Calculated properties

- InGaSSe (P3m1): PBEsol on HSE06 bands with spin–orbit coupling directionally averaged electron mobility at 300 K 542.9 cm2/V·s, μe in the basal plane at 300 K 504.9 cm2/V·s, electron mobility (∥ c, 300 K) 618.9 cm2/V·s, average electron mobility μe parallel to the strain plane at 300 K 504.9 cm2/V·s, μe,⊥(300 K) along the strain-plane normal 618.9 cm2/V·s, isotropically averaged hole mobility (T = 300 K) 75.50 cm2/V·s
- Li2BaSrP2 (P-3m1): PBEsol on HSE06 bands with spin–orbit coupling directionally averaged electron mobility at 300 K 31.52 cm2/V·s, μe in the basal plane at 300 K 41.97 cm2/V·s, electron mobility (∥ c, 300 K) 10.61 cm2/V·s, isotropically averaged hole mobility (T = 300 K) 56.68 cm2/V·s, basal-plane hole mobility at 300 K 55.52 cm2/V·s, μh,c (300 K) 58.99 cm2/V·s
- HfS3 (P2_1/m), under uniaxial strain of -3% in the [010] direction: PBEsol on HSE06 bands with spin–orbit coupling directionally averaged electron mobility at 300 K 87.46 cm2/V·s, electron mobility along the stress direction at 300 K 148.4 cm2/V·s, mean transverse electron mobility (⊥ to the loading axis, 300 K) 56.98 cm2/V·s, isotropically averaged hole mobility (T = 300 K) 45.16 cm2/V·s, longitudinal hole mobility μh (along the stress, T = 300 K) 97.75 cm2/V·s, mean transverse hole mobility μh (⊥ loading axis, T = 300 K) 18.86 cm2/V·s
- SrGeS2 (Pm): PBEsol on HSE06 bands with spin–orbit coupling directionally averaged electron mobility at 300 K 81.08 cm2/V·s, isotropically averaged hole mobility (T = 300 K) 64.22 cm2/V·s
- zinc-blende BeS (F-43m), under biaxial strain of +0.75% in the (110) plane: PBEsol on HSE06 bands with spin–orbit coupling directionally averaged electron mobility at 300 K 473.1 cm2/V·s, average electron mobility μe parallel to the strain plane at 300 K 494.6 cm2/V·s, μe,⊥(300 K) along the strain-plane normal 430.1 cm2/V·s, isotropically averaged hole mobility (T = 300 K) 163.2 cm2/V·s, average hole mobility in the strained plane at 300 K 103.8 cm2/V·s, component of the hole mobility tensor normal to the strained plane at 300 K 282.0 cm2/V·s
- TiSiC2 (R3m), -0.5% uniaxial strain along [0001]: PBEsol on HSE06 bands with spin–orbit coupling (remark: doubtful) directionally averaged electron mobility at 300 K 83.13 cm2/V·s, electron mobility along the stress direction at 300 K 70.75 cm2/V·s, mean transverse electron mobility (⊥ to the loading axis, 300 K) 89.32 cm2/V·s
- ordered Mg0.5Zn0.5Se (P3m1), under uniaxial strain of -1% in the [0001] direction: PBEsol on HSE06 bands with spin–orbit coupling directionally averaged electron mobility at 300 K 424.4 cm2/V·s, electron mobility along the stress direction at 300 K 379.0 cm2/V·s, mean transverse electron mobility (⊥ to the loading axis, 300 K) 447.1 cm2/V·s, isotropically averaged hole mobility (T = 300 K) 28.46 cm2/V·s, longitudinal hole mobility μh (along the stress, T = 300 K) 27.06 cm2/V·s, mean transverse hole mobility μh (⊥ loading axis, T = 300 K) 29.15 cm2/V·s
- wurtzite AlN, shear strain of +1.5% between the [0001] and [1-100] directions: PBEsol on HSE06 bands with spin–orbit coupling directionally averaged electron mobility at 300 K 838.4 cm2/V·s, isotropically averaged hole mobility (T = 300 K) 71.27 cm2/V·s; vs experiment: unstrained AlN (P63mc): electron mobility 426 cm²/(V s), hole mobility 14 cm²/(V s) (298 K)
- MoN2 (P-6m2), +0.75% biaxial strain in the (0001) plane: PBEsol on HSE06 bands with spin–orbit coupling directionally averaged electron mobility at 300 K 866.3 cm2/V·s, average electron mobility μe parallel to the strain plane at 300 K 1022 cm2/V·s, μe,⊥(300 K) along the strain-plane normal 555.0 cm2/V·s, isotropically averaged hole mobility (T = 300 K) 2782 cm2/V·s, average hole mobility in the strained plane at 300 K 1865 cm2/V·s, component of the hole mobility tensor normal to the strained plane at 300 K 4617 cm2/V·s
- ordered Sc0.25Al0.75N (Pm), under biaxial strain of +1% in the (100) plane: PBEsol on HSE06 bands with spin–orbit coupling directionally averaged electron mobility at 300 K 418.2 cm2/V·s, average electron mobility μe parallel to the strain plane at 300 K 517.2 cm2/V·s, μe,⊥(300 K) along the strain-plane normal 220.1 cm2/V·s
- InO (I4/mmm), under biaxial strain of +2% in the (001) plane: PBEsol on HSE06 bands with spin–orbit coupling directionally averaged electron mobility at 300 K 737.1 cm2/V·s, average electron mobility μe parallel to the strain plane at 300 K 498.0 cm2/V·s, μe,⊥(300 K) along the strain-plane normal 1215 cm2/V·s, isotropically averaged hole mobility (T = 300 K) 101.4 cm2/V·s, average hole mobility in the strained plane at 300 K 11.70 cm2/V·s, component of the hole mobility tensor normal to the strained plane at 300 K 280.8 cm2/V·s
- B2NP (I-42d), under biaxial strain of -1.2% in the (001) plane: PBEsol on HSE06 bands with spin–orbit coupling directionally averaged electron mobility at 300 K 906.4 cm2/V·s, μe,⊥(300 K) along the strain-plane normal 1281 cm2/V·s, isotropically averaged hole mobility (T = 300 K) 209.9 cm2/V·s, average hole mobility in the strained plane at 300 K 181.4 cm2/V·s
- NaAlS2 (P-3m1): PBEsol on HSE06 bands with spin–orbit coupling directionally averaged electron mobility at 300 K 50.50 cm2/V·s, μe in the basal plane at 300 K 72.30 cm2/V·s, electron mobility (∥ c, 300 K) 6.895 cm2/V·s
- BeTe (F-43m), under biaxial strain of -1.2% in the (110) plane: PBEsol on HSE06 bands with spin–orbit coupling directionally averaged electron mobility at 300 K 465.8 cm2/V·s, average electron mobility μe parallel to the strain plane at 300 K 330.9 cm2/V·s, μe,⊥(300 K) along the strain-plane normal 735.6 cm2/V·s, isotropically averaged hole mobility (T = 300 K) 821.8 cm2/V·s, average hole mobility in the strained plane at 300 K 1002 cm2/V·s, component of the hole mobility tensor normal to the strained plane at 300 K 461.5 cm2/V·s; vs experiment: unstrained BeTe (zincblende, F-43m): hole mobility 20 cm²/(V s) (298 K)
- ordered AlAs0.5Sb0.5 (R3m), under uniaxial strain of +2% in the [0001] direction: PBEsol on HSE06 bands with spin–orbit coupling directionally averaged electron mobility at 300 K 3156 cm2/V·s, electron mobility along the stress direction at 300 K 2906 cm2/V·s, mean transverse electron mobility (⊥ to the loading axis, 300 K) 3281 cm2/V·s, isotropically averaged hole mobility (T = 300 K) 621.0 cm2/V·s, longitudinal hole mobility μh (along the stress, T = 300 K) 118.5 cm2/V·s, mean transverse hole mobility μh (⊥ loading axis, T = 300 K) 872.2 cm2/V·s
- AlBN2 (Pm), under biaxial strain of +0.75% in the (100) plane: PBEsol on HSE06 bands with spin–orbit coupling directionally averaged electron mobility at 300 K 135.4 cm2/V·s, average electron mobility μe parallel to the strain plane at 300 K 158.4 cm2/V·s
- γ-InSe (R3m), -1.5% uniaxial strain along [1-100]: PBEsol on HSE06 bands with spin–orbit coupling directionally averaged electron mobility at 300 K 1018 cm2/V·s, electron mobility along the stress direction at 300 K 852.0 cm2/V·s, mean transverse electron mobility (⊥ to the loading axis, 300 K) 1100 cm2/V·s, isotropically averaged hole mobility (T = 300 K) 113.9 cm2/V·s, longitudinal hole mobility μh (along the stress, T = 300 K) 33.26 cm2/V·s, mean transverse hole mobility μh (⊥ loading axis, T = 300 K) 154.2 cm2/V·s; vs experiment: InSe (R3m): electron mobility 1390 cm²/(V s) (3.2e+14 carriers per cm³, in the basal plane, 295 K, Hall mobility, Hall effect); unstrained InSe (phase not stated): hole mobility 5 cm²/(V s)
- LiSr2NTe (P4/mmm): PBEsol on HSE06 bands with spin–orbit coupling directionally averaged electron mobility at 300 K 135.4 cm2/V·s, μe in the basal plane at 300 K 132.9 cm2/V·s, electron mobility (∥ c, 300 K) 140.5 cm2/V·s, isotropically averaged hole mobility (T = 300 K) 20.82 cm2/V·s, basal-plane hole mobility at 300 K 29.93 cm2/V·s, μh,c (300 K) 2.608 cm2/V·s
- KSrSb (F-43m): PBEsol on HSE06 bands with spin–orbit coupling directionally averaged electron mobility at 300 K 209.5 cm2/V·s
- NaIrSSe (R3m): PBEsol on HSE06 bands with spin–orbit coupling directionally averaged electron mobility at 300 K 192.0 cm2/V·s, μe in the basal plane at 300 K 225.8 cm2/V·s, electron mobility (∥ c, 300 K) 124.3 cm2/V·s, isotropically averaged hole mobility (T = 300 K) 21.62 cm2/V·s, basal-plane hole mobility at 300 K 26.61 cm2/V·s, μh,c (300 K) 11.65 cm2/V·s
- Ga2AlP3 (P3m1), under biaxial strain of +2% in the (0001) plane: PBEsol on HSE06 bands with spin–orbit coupling directionally averaged electron mobility at 300 K 252.7 cm2/V·s, average electron mobility μe parallel to the strain plane at 300 K 302.9 cm2/V·s, μe,⊥(300 K) along the strain-plane normal 152.2 cm2/V·s, isotropically averaged hole mobility (T = 300 K) 324.1 cm2/V·s, average hole mobility in the strained plane at 300 K 131.3 cm2/V·s, component of the hole mobility tensor normal to the strained plane at 300 K 709.7 cm2/V·s
- CuAu-ordered GaAlN2 (P-4m2), at 2.5 GPa: PBEsol on HSE06 bands with spin–orbit coupling directionally averaged electron mobility at 300 K 1055 cm2/V·s, μe in the basal plane at 300 K 1144 cm2/V·s, electron mobility (∥ c, 300 K) 878.4 cm2/V·s, isotropically averaged hole mobility (T = 300 K) 70.10 cm2/V·s, basal-plane hole mobility at 300 K 74.43 cm2/V·s, μh,c (300 K) 61.45 cm2/V·s; vs experiment: Al0.5Ga0.5N (alloy, P63mc): electron mobility 74 cm²/(V s) (film, 4.4e+18 carriers per cm³, n-type, Si-In co-doped), electron mobility 33.6 cm²/(V s) (film, doped, 1.4e+18 carriers per cm³, 295 K, Hall mobility, van der Pauw Hall effect); Al0.5Ga0.5N (alloy, wurtzite, P63mc): hole mobility 2.7 cm²/(V s) (film, 2.2e+17 carriers per cm³, p-type, Mg-doped, on AlN/sapphire template)
- 2H-MoTe2 (P63/mmc): PBEsol on HSE06 bands with spin–orbit coupling (remark: doubtful) directionally averaged electron mobility at 300 K 147.8 cm2/V·s, μe in the basal plane at 300 K 143.5 cm2/V·s, electron mobility (∥ c, 300 K) 156.4 cm2/V·s, average electron mobility μe parallel to the strain plane at 300 K 143.5 cm2/V·s, μe,⊥(300 K) along the strain-plane normal 156.4 cm2/V·s
- YScAl2N4 (R3m), under biaxial strain of -2.4% in the (10-10) plane: PBEsol on HSE06 bands with spin–orbit coupling directionally averaged electron mobility at 300 K 332.6 cm2/V·s, average electron mobility μe parallel to the strain plane at 300 K 359.9 cm2/V·s, μe,⊥(300 K) along the strain-plane normal 278.0 cm2/V·s, isotropically averaged hole mobility (T = 300 K) 275.7 cm2/V·s, average hole mobility in the strained plane at 300 K 317.6 cm2/V·s, component of the hole mobility tensor normal to the strained plane at 300 K 191.9 cm2/V·s